DFT results

crystal	space group	case	method	remark	result	measured
Ta5Nb4	Fmmm	-	optB88-vdW	doubtful: it includes the strain energy of another functional's geometry	ΔEf 0.00 eV per atom	-
Li2SiSeO6	R3	-	HSE	-	bulk modulus B0 106 GPa	-
Cd6TiO8	Fm-3m	P = 2 GPa	HSE	-	theoretical Eg (direct) 1.682 eV	-
ordered LaZn0.25Cd0.5Hg0.25Si	C2	P = 3 GPa	BLYP	-	near-Fermi-level density of states (DOS, window half-width ≈ 0.4 eV) 0.627 states/eV per atom	-
NbTa5Mo6	Immm	P = 3 GPa	r²SCAN	-	near-Fermi-level density of states (DOS, window half-width ≈ 0.4 eV) 0.709 states/eV per atom	-
C4H4Cl2HgN2	C2/c	-	r2SCAN+D3(BJ)	-	cell volume per atom 13.0 Å3/atom	-
Pb4CdSnS6	P2/m	-	r²SCAN	-	theoretical band gap 0.00 eV	-
TaP	I4_1md	-	PET-OMAD-S (machine-learned potential)	-	cell volume per atom 15.4 Å3/atom	-
AsSeF	P6_3mc	-	PET-MAD-S 1.6 (machine-learned potential)	-	cell volume per atom 20.0 Å3/atom	-
Pb2SnS2Te	P3m1	-	SCAN	-	theoretical Eg (direct) 0.438 eV	-
BaSrAl4O8	P-31m	-	SG4	-	cell volume per atom 13.5 Å3/atom	-
CuO	R3m	-	SevenNet-0 (machine-learned potential)	-	cell volume per atom 11.6 Å3/atom	CuO (C2/c): volume 10.13 Å³/atom (diffraction)
Ta2NbW2Si4	C2/m	-	r²SCAN	-	theoretical band gap 0.00 eV	-
Au7Li	I4/mmm	-	PET-OMat-S (machine-learned potential)	-	stiffness matrix element C44 22.70 GPa; νH 0.418; longitudinal sound speed in the polycrystalline material 2.927 km s⁻¹; aggregate shear-wave velocity VS 1.097 km s⁻¹; θD from elastic constants 143.0 K	-
TaCu3Al	Cmcm	-	EAM (force field)	doubtful: it relaxed to a cell whose proportions differ from the given one's by over 8%	frequency of the lowest Γ-point optical mode (negative values denote imaginary frequencies) -55.97 cm⁻¹	-
BiFeO3	P4mm	+2.4% uniaxial strain along [110], other dimensions held	rev-vdW-DF2	-	net magnetic moment μ 0.00 μ_B/atom	BiFeO3 (perovskite): saturation moment per atom 0.01 μB (in a saturating field, 5 K, weak ferromagnetism of canted antiferromagnet, epitaxial film, SQUID magnetometry)
Ba3Ge2Si2	Immm	+1.5% biaxial strain in the (001) plane	r²SCAN	-	near-Fermi-level density of states (DOS, window half-width ≈ 0.2 eV) 0.510 states/eV per atom; strain energy 3.387 meV per atom; average in-plane stress (tensile positive) 1.343 GPa	-
BeCd3S4	I-42m	-	r²SCAN	-	ΔEf -0.87 eV per atom	-
ordered In0.5Ga1.5O3	Cm	-	GGA-PBEsol	-	cell volume per atom 11.7 Å3/atom	-
SiZr3O8	P-4m2	-	LAK	doubtful: it includes the strain energy of another functional's geometry	ΔEf -3.21 eV per atom	-
Mn2Pd3Au3	Pmmm	-	r²SCAN	-	cell volume per atom 15.8 Å3/atom	-
FeIrSe3	Cmc2_1	-	r²SCAN	doubtful: it includes the strain energy of another functional's geometry	ΔEf -0.15 eV per atom	-
Hf3Ge2	P4/mbm	-	GGA-PBEsol	-	near-Fermi-level density of states (DOS, window half-width ≈ 0.2 eV) 0.692 states/eV per atom	-
Ta4Pt5Pd	P4/mmm	-	PET-MAD-S 1.6 (machine-learned potential)	-	frequency of the lowest Γ-point optical mode (negative values denote imaginary frequencies) 36.55 cm⁻¹	-